Simulation summary

Sn substituting for Pt (Sn_Pt) in L12 Pt₃Co (1 in 24) was studied in PBEsol, where its a equals 3.843 Å, its mean dopant-site bond length (CN = 12) equals 2.746 Å and its relative variation of the volume per atom equals 0.934 %. Within r2SCAN, Sr substituting for Ba (Sr_Ba) in LaBaSi₂ [P2₁/m, no. 11] (1 in 8) is found to have an a of 4.657 Å, a lattice constant b of 6.753 Å, a c lattice constant of 7.735 Å, a mean dopant-site bond length (CN = 6) of 3.454 Å and a relative variation of the volume per atom of -0.850 %. La substituting for Ta (La_Ta) in wolframite-type gallium tantalate [P2/c, no. 13] (1 in 8) was studied in HSE06, where its a equals 4.649 Å, its lattice constant b equals 5.603 Å, its c lattice constant equals 5.023 Å, its mean dopant-site bond length (CN = 6) equals 2.352 Å and its relative variation of the volume per atom equals 2.922 %. Within r2SCAN, Al substituting for As (Al_As) in a sheet of SnAsTe₃ (1 in 7) is found to have an a of 4.130 Å, a z_max − z_min of the atomic positions of 7.200 Å, a mean dopant-site bond length (CN = 6) of 2.832 Å and a per-atom area change ΔA/A0 of -0.079 %. WMnGa₂O₈ [Cmmm, no. 65] was studied in r2SCAN, where its a equals 6.316 Å, its lattice constant b equals 6.634 Å and its c lattice constant equals 5.831 Å. Within r2SCAN, ScAgZn2 [Fm-3m] is found to have an a of 6.398 Å. Within r2SCAN, Co2NiAl3 [P4/mmm] is found to have an a of 2.829 Å, a c lattice constant of 8.566 Å, a volumetric mass density of 6.238 g cm⁻³, a mean nearest-neighbour distance of 2.452 Å and a minimum atomic pair distance r_min of 2.447 Å. Within PBEsol, a (100)-oriented slab of Al₅Pd₂Zr (about 10 Å thick (on the ordered crystal's own axes)) is found to have an a of 4.084 Å, a lattice constant b of 14.98 Å, a mean nearest-neighbour distance of 2.585 Å and a z_max − z_min of the atomic positions of 8.329 Å. Within r2SCAN, Rh substituting for Pt (Rh_Pt) in PtCuF₆ [R3̄, no. 148] (1 in 4) is found to have an a of 4.914 Å, a c lattice constant of 13.64 Å, a mean dopant-site bond length (CN = 6) of 1.971 Å and a relative variation of the volume per atom of -1.972 %. A (001)-oriented slab of PdTiP (about 11 Å thick (on the ordered crystal's own axes)) was studied in PBEsol, where its a equals 3.687 Å, its lattice constant b equals 6.233 Å, its mean nearest-neighbour distance equals 2.433 Å and its z_max − z_min of the atomic positions equals 9.436 Å. Within r2SCAN, P substituting for Ge (P_Ge) (next to 2 Ge and 2 Sn) in SnGe [Cm, no. 8] (1 in 18) is found to have an a of 14.31 Å, a lattice constant b of 4.358 Å, a c lattice constant of 6.104 Å, a mean dopant-site bond length (CN = 4) of 2.571 Å and a relative variation of the volume per atom of -0.109 %. In the lab, ZrCo (Pm-3m) shows a = 3.194 Å (diffraction) and a density of 7.7 g/cm³. Within r2SCAN, B2 zirconium cobalt (remark: not the ground state) is found to have an a of 3.207 Å, a volumetric mass density of 7.558 g cm⁻³, a mean nearest-neighbour distance of 2.778 Å and a minimum atomic pair distance r_min of 2.778 Å.